| Crystal | Method | Remark | Calculated band gap [eV] | experiment |
|---|---|---|---|---|
| chalcopyrite SnCdAs2 | HSE06 | doubtful: the step to a band edge, which was taken from another method's bands, may not hold here | 0.00 | band gap 0.26 eV |